Simulation summary

Compound; Symmetry; Case; measured; Theory; Mean atomic volume [Å³/atom]
Mg2Cd2SeTe3; Amm2; -; -; DFT-LDA; 31.4
CsK2LaI6; R3; -; -; hybrid DFT (HSE06); 54.4
SBN50; P2/m; -; -; DFT (r2SCAN); 13.6
B1 strontium selenide; -; -; volume 30.23 Å³/atom (diffraction); mBEEF; 31.4
In4Sn; C2/m; -; -; PET-OMat-S (machine-learned potential); 27.7
Ba2PbSiSe6; C2; -; -; HSEsol; 30.2
Cd4PbS3Te2; R3m; -; -; HISS+SOC; 30.7
CaCuAl; P-62m; -; -; DFT (PBEsol); 19.3
SrNiF6; R-3m; at 4 GPa; SrNiF6 (R-3m) at ambient pressure: volume 12.02 Å³/atom (diffraction); DFT (PBEsol); 11.4
ScGaN2; Pmc2_1; -; -; DFT-LDA; 12.4
Lu2TiO5; C2/c; -; -; hybrid DFT (HSE06); 12.6
mercury telluride; F-43m; under an applied pressure of 2 GPa; HgTe (F-43m) at ambient pressure: volume 33.70 Å³/atom (diffraction); r2SCANh; 33.7
Ce2N2Se; P-3m1; -; -; DFT (r2SCAN); 18.7
CuGeF6; P-1; -0.5% biaxial strain in the (001) plane; -; DFT (PBEsol); 11.9
SnSi2Ge3; Cm; biaxially strained by +2% in the (001) plane; -; hybrid DFT (HSE06); 24.3
In3As2; P-3m1; -; -; SOGGA11; 25.9